| Compound | Space group | System | Method | Remark | ΔE_f [eV atom⁻¹] | experiment |
|---|---|---|---|---|---|---|
| B2NSb | P-4m2 | - | r2SCAN | - | 0.65 | - |
| Ag2Br3 | R-3c | - | r2SCAN | doubtful: it includes the strain energy of another functional's geometry | -0.48 | - |
| Ga3PAs2 | P3m1 | - | PET-MAD-S 1.6+D3(BJ) (machine-learned potential) | - | -0.46 | - |
| InGaSb2 | Cm | Cm ordering, 56% unlike pairs | r2SCAN | doubtful: it includes the strain energy of another functional's geometry | -0.22 | - |
| Pd2CoNiTi2Si2 | Pm | - | PBEsol | - | -0.47 | - |
| CdHg4S5 | P3m1 | - | MS2 | doubtful: it includes the strain energy of another functional's geometry | -0.21 | - |
| cubic GeTe | Fm-3m | - | WC | - | -0.09 | GeTe (R3m): formation enthalpy -49.5 kJ/mol (powder, 298 K) |
| TmVMn4Fe7 | Imm2 | - | PBE | - | -0.02 | - |
| ZrPtSe4 | P2/m | - | r2SCAN+D3(BJ) | - | -0.91 | - |
| ScAlN2 | P3m1 | - | PET-OMAD-S (machine-learned potential) | - | -1.55 | - |
| ZrSiO4 | F-43m | - | r2SCAN | - | -3.20 | ZrSiO4 (α, I41/amd): formation enthalpy -2031.2 kJ/mol (298 K) |
| NaCl-type ZnSe | - | - | PBEsol | - | -0.44 | ZnSe (F-43m): formation enthalpy -159.1 kJ/mol (298 K) |
| GeCuPF | P4/mmm | - | PBEsol | - | -0.60 | - |
| AgAu4Sn | P-6m2 | - | PBEsol | - | -0.05 | - |
| BeAg4O6 | R-3m | - | PBEsol | doubtful: it includes the strain energy of another functional's geometry | -0.41 | - |
| HfSi2 | Fm-3m | - | r2SCAN | - | 0.29 | - |
| GeSnO2 | Pmm2 | - | rev-vdW-DF2 | - | -1.33 | - |
| ZrTiSiGe | Pm | - | PBEsol | - | -0.83 | - |
| Ge3SnO8 | C2/m | - | LDA | doubtful: it includes the strain energy of another functional's geometry | -2.01 | - |
| Ba2La2Ni4O11 | Cmmm | - | PBE+U | - | -2.22 | - |
| TlGa2Sb3 | I-4m2 | - | LDA | - | -0.03 | - |
| LaBiFe2O6 | P4/mmm | - | PBEsol | - | -1.84 | - |
| Bi2O3 | Fdd2 | - | MACE-MPA-0 (machine-learned potential) | - | -1.32 | Bi2O3 (P21/c): formation enthalpy -577 kJ/mol (298 K) |
| Sc2YN3 | I4/mmm | - | PBEsol | doubtful: it includes the strain energy of another functional's geometry | -1.97 | - |